First-principles data

formula & symmetry & case & theory & remark & result & lab value \\
\hline
RbUF6 & R-3 & - & r²SCAN & - & volume 17.2 Å³ per atom & - \\
C3H8ClNO4 & P21/c, no. 14 & at p = 4 GPa & HSE06+D3 & - & a-axis lattice constant 7.877 angstrom; unit cell dimension b 7.415 angstrom; length of lattice vector c 9.241 angstrom; density ρ 1.976 g/cc; mean NN distance 1.166 angstrom; smallest first-neighbour distance of nitrogen 1.022 angstrom & C3H8ClNO4 (P21/c): a = 8.1, b = 8.269, c = 9.997 Å (single crystal, 293 K, single-crystal X-ray diffraction, on the paper's own axes) \\
In2AlGaP2As2 & Ima2, no. 46 & - & PBEsol & - & volume 24.0 Å³ per atom & - \\
ZrHfSe2Te2 & P2/m, no. 10 & +3% axial strain in the [100] direction & r²SCAN+rVV10+SOC & - & volume 29.1 Å³ per atom & - \\
HCl & Fm-3m, no. 225 & at p = 1.5 GPa & HSE06 & doubtful: it includes the strain energy of another functional's geometry & relative enthalpy ΔH vs. the Pnma polymorph 1350 meV atom⁻¹ & - \\
Se2Br & C2/m & on the lattice of Se2Cl & evGW0@r²SCAN & - & calculated E_g^dir 1.656 eV & - \\
SrNiCuSi & R3m & - & r²SCAN & - & a-axis lattice constant 4.059 angstrom; length of lattice vector c 15.92 angstrom; density ρ 5.220 g/cc; mean NN distance 2.525 angstrom & - \\
Ti7Pb4 & R-3m & - & MACE-MPA-0 (machine-learned potential) & - & elastic stiffness c44 20.25 GPa; Hill-averaged Poisson ratio 0.379; longitudinal sound speed in the polycrystalline material 3.632 km s⁻¹; polycrystalline shear wave velocity 1.603 km s⁻¹; θ_D^el 198.7 K & - \\
Na3PO4 & Pnma, no. 62 & - & LDA & doubtful: it includes the strain energy of another functional's geometry & E_f -2.45 eV atom⁻¹ & Na3PO4 (P-421c): formation enthalpy -1917.4 kJ/mol (298 K) \\
Ti2V2C3 & R3m, no. 160 & +2% equibiaxial strain in (0001) & HSE06 & - & calculated E_gap 0.00 eV & - \\
FePd2Al3 & P4/mmm, no. 123 & - & r²SCAN & - & lowest ω_opt(Γ) (< 0 if imaginary) 92.34 cm^-1 & - \\
UNi2P2O10 & P-1, no. 2 & - & PET-OMat-S (machine-learned potential) & - & volume 12.8 Å³ per atom & - \\
Ca2ZrO4 & I4/mmm, no. 139 & - & GW (G0W0@r²SCAN) & - & calculated E_g^dir 5.520 eV & - \\
C4Cl3CoO4Pb & R3, no. 146 & - & HSE06+D3 & - & lowest ω_opt(Γ) (< 0 if imaginary) 42.27 cm^-1 & - \\
FeCoPtNi & P2/m & - & PET-OMat-S (machine-learned potential) & - & Hill-averaged shear modulus G_H 89.61 GPa; E_VRH 232.9 GPa; Hill-averaged Poisson ratio 0.299; longitudinal sound speed in the polycrystalline material 5.050 km s⁻¹; polycrystalline shear wave velocity 2.703 km s⁻¹; θ_D^el 387.5 K & - \\
Tl2MnSiTe4 & I-42m, no. 121 & - & PBEsol+SOC & - & net spin moment 0.00 Bohr magnetons per atom & - \\
Mn6NiAl & Pm-3 & - & r²SCAN+rVV10 & - & net spin moment 2.79 Bohr magnetons per atom & - \\
Ni5Pd & P4/mmm, no. 123 & ferromagnetic order & LDA & - & N(E) within ~0.2 eV of E_F 1.782 states/eV per atom; spin polarization P close to the Fermi level -76.78 %; maximum spin magnetic moment on a single atom 0.635 μ_B & - \\
Al4B2As5Sb & P3m1, no. 156 & - & r²SCAN & - & elastic stiffness c44 40.81 GPa; Hill-averaged Poisson ratio 0.259; Vickers hardness H_V from an empirical formula 6.884 GPa; longitudinal sound speed in the polycrystalline material 5.804 km s⁻¹; polycrystalline shear wave velocity 3.312 km s⁻¹; θ_D^el 398.2 K & - \\
RbSbV2O6 & I-42m & at 3 GPa & r²SCAN & - & ΔV/V_0 -1.512 % & - \\
Fe4GaAl5 & P4/mmm, no. 123 & ferromagnetic order & r²SCAN & doubtful & volume 12.6 Å³ per atom & - \\
RuCuAl & Imma, no. 74 & +0.5% axial strain in the [001] direction & r²SCAN & - & a-axis lattice constant 4.637 angstrom; unit cell dimension b 5.011 angstrom; length of lattice vector c 6.681 angstrom; density ρ 8.197 g/cc; mean NN distance 2.485 angstrom; smallest first-neighbour distance of ruthenium 2.748 angstrom & - \\
Co2Al5 & R-3m & spins ferromagnetic & PBEsol & - & volume 13.7 Å³ per atom & Co2Al5 (P63/mmc): volume 13.67 Å³/atom (diffraction) \\
Sc2O & P-3m1, no. 164 & - & SevenNet-l3i5 (machine-learned potential) & - & elastic stiffness c44 67.48 GPa; Hill-averaged Poisson ratio 0.246; longitudinal sound speed in the polycrystalline material 7.023 km s⁻¹; polycrystalline shear wave velocity 4.075 km s⁻¹; θ_D^el 544.2 K & - \\
ScCr2B6 & P6/mmm & - & BLYP+SOC & - & net spin moment 0.29 Bohr magnetons per atom & - \\
W2Ta3C5 & R-3m, no. 166 & with the lattice vectors of W2Zr3C5 & r²SCAN & - & calculated E_gap 0.00 eV & - \\
Nb5IrGa2 & I4/mmm & - & MACE-MPA-0 (machine-learned potential) & without LO-TO splitting & highest optical phonon frequency at Γ 224 cm^-1 & - \\
NbTeSe & P-3m1, no. 164 & - & r²SCAN+D3(BJ) & - & N(E) within ~0.4 eV of E_F 0.573 states/eV per atom; Hill-averaged shear modulus G_H 25.16 GPa; E_VRH 62.01 GPa; elastic stiffness c11 116.9 GPa; elastic stiffness c12 26.41 GPa; elastic stiffness c13 16.25 GPa & - \\
ZrSn3S8 & P3m1, no. 156 & - & r²SCAN+D3(BJ) & - & density ρ 4.241 g/cc; mean NN distance 2.567 angstrom; a-axis lattice constant 3.661 angstrom; length of lattice vector c 23.74 angstrom; average distance from the Zr site to its 6 nearest neighbors 2.561 angstrom & - \\
KMgBiI6 & P312 & +1% biaxial strain in the (0001) plane & HSE06 & - & a-axis lattice constant 7.821 angstrom; length of lattice vector c 7.745 angstrom; density ρ 4.185 g/cc; mean NN distance 3.030 angstrom; smallest first-neighbour distance of magnesium 2.939 angstrom; distance from magnesium to the furthest atom in its first coordination sphere 2.939 angstrom & - \\
MnPd4CuGa2 & P4/mmm & - & PBEsol & - & E_f -0.46 eV atom⁻¹ & - \\
Zr3TiSe8 & Cmmm, no. 65 & - & BEEF-vdW & - & lowest ω_opt(Γ) (< 0 if imaginary) -69.85 cm^-1 & - \\